At the r²SCAN level, a neutral Si vacancy (site 3 of 4) in SnSi7Ge8 [Amm2] (48 atoms/cell) shows a computed largest gap near EF of 0.340 eV and a computed E_LUMO − E_HOMO of 0.000 eV.
According to HSE, NaGeP [P3m1] has a computed largest gap near EF of 1.228 eV and a computed E_LUMO − E_HOMO of 1.228 eV.
According to HSE, Ru7SSi8 [P1] (far pair) has a computed largest gap near EF of 0.214 eV and a computed E_LUMO − E_HOMO of 0.000 eV.
According to MN15, layered perovskite Sr2TiO4 has a computed largest gap near EF of 5.302 eV and a computed E_LUMO − E_HOMO of 5.302 eV. Experimentally, Sr2TiO4 (I4/mmm) has an optical gap of 3.46 eV (from a Tauc plot for an indirect gap, at an unstated temperature, by diffuse reflectance, on a powder).
According to MVS, a Br-for-O substitution (2-fold site) in benitoite-type BaSi4O9 (on 1 of 18 sublattice sites) has a computed largest gap near EF of 1.950 eV and a computed E_LUMO − E_HOMO of 1.739 eV.
According to HLE16, Te substituting for S (site 2 of 2) in Al2S2ClBr [Cm] (1 in 12) has a computed largest gap near EF of 3.906 eV and a computed E_LUMO − E_HOMO of 3.906 eV.
At the AK13 level, a neutral Ca vacancy in CaGaI3 [C2/m] (30 atoms/cell) (remark: doubtful) shows a computed largest gap near EF of 2.008 eV.
At the r2SCANh level, As substituting for Se in BaAl2S2Se2 [Cccm] (6.25% As) shows a computed largest gap near EF of 2.462 eV, a computed E_LUMO − E_HOMO of 1.436 eV, a net spin magnetic moment per cell of 1 μB and a max. atomic spin moment ms of 0.422 μB.
According to RS-DDH, trirutile MgTa2O6 has a computed largest gap near EF of 4.637 eV and a computed E_LUMO − E_HOMO of 4.637 eV. As measured, it has an optical gap of 4.28 eV (at an unstated temperature, from the absorption edge in transmission, on a single crystal).
At the HSE level, a Ca-for-K substitution (14-fold site) in K5PdO2I [P4/mmm] (on 1 of 20 sublattice sites) shows a computed largest gap near EF of 1.458 eV and a computed E_LUMO − E_HOMO of 0.000 eV.
At the HSE level, Fr2NaFeCl6 [Fm-3m] shows a computed largest gap near EF of 2.985 eV, a computed E_LUMO − E_HOMO of 2.985 eV and a max. atomic spin moment ms of 4.122 μB.
At the DD-PBE0 level, a Te-for-Cu substitution in CuCNS [P63mc] (on 1 of 8 sublattice sites) shows a computed largest gap near EF of 1.389 eV, a computed E_LUMO − E_HOMO of 1.252 eV, a net spin magnetic moment per cell of 1 μB and a max. atomic spin moment ms of 0.495 μB. Experimentally, undoped CuCNS (P63mc) has a band gap of 3.6 eV.
According to rVV10, AsSBr [P21/m] has a computed largest gap near EF of 1.125 eV and a computed E_LUMO − E_HOMO of 1.125 eV. In experiments on AsSBr (phase not stated), the optical gap is 2.67 eV (absorption edge).
According to GGA-PBEsol, a B-for-Zn substitution in ZnSiO3 ilmenite (on 1 of 8 sublattice sites) has a computed largest gap near EF of 3.539 eV and a computed E_LUMO − E_HOMO of 0.000 eV.
According to HSE, a neutral Zn vacancy (site 1 of 2) in Cd2ZnTe3 [Pm] (24 atoms/cell) (remark: doubtful: the run may have ended in a false, metastable or unconverged electronic or spin state) has a computed largest gap near EF of 1.638 eV and a computed E_LUMO − E_HOMO of 0.000 eV.
At the HSE level, Cu substituting for Pd in K2PdF3Cl [Amm2] (1 in 4) shows a computed largest gap near EF of 3.602 eV, a computed E_LUMO − E_HOMO of 3.602 eV, a net spin magnetic moment per cell of 1 μB and a max. atomic spin moment ms of 0.761 μB.
According to HSE, a Hg-for-Cd substitution (site 1 of 2) in MgCdTe2 [P1] (on 1 of 8 sublattice sites) has a computed largest gap near EF of 2.175 eV and a computed E_LUMO − E_HOMO of 2.175 eV.
At the GW (G0W0@r2SCAN) level, Sb substituting for P (site 2 of 4) in Ga3Al4P4As3 [R3m] (1 in 12) shows a computed largest gap near EF of 1.904 eV and a computed E_LUMO − E_HOMO of 1.904 eV.
According to r2SCAN50, zinc-blende InSb [F-43m] has a computed largest gap near EF of 2.436 eV and a computed E_LUMO − E_HOMO of 2.436 eV. As measured, InSb (F-43m) has a band gap of 0.18 eV (sphalerite, at Γ).
According to DSH, a Sr-for-Ba substitution in BaYCuSe3 [Cmcm] (on 1 of 6 sublattice sites) has a computed largest gap near EF of 2.504 eV and a computed E_LUMO − E_HOMO of 2.504 eV.
According to DD-RSH-CAM, Sn4Ge4S3Se5 [Pm] has a computed largest gap near EF of 1.135 eV and a computed E_LUMO − E_HOMO of 1.135 eV.
According to HSE, La3CdAlS7 [P63] has a computed largest gap near EF of 3.356 eV and a computed E_LUMO − E_HOMO of 3.356 eV.
At the HSE level, a neutral Se vacancy in MnSe [I-4m2] (32 atoms/cell) shows a computed largest gap near EF of 2.479 eV, a computed E_LUMO − E_HOMO of 2.479 eV, a net spin magnetic moment per cell of 0.000 μB and a max. atomic spin moment ms of 4.502 μB. As measured, undoped MnSe (NaCl type, Fm-3m) has a band gap of 2.5 eV.
At the HSE level, a Na-for-Mg substitution in Ba2MgBi2 [C2/c] (on 1 of 6 sublattice sites) shows a computed largest gap near EF of 1.076 eV and a computed E_LUMO − E_HOMO of 0.000 eV.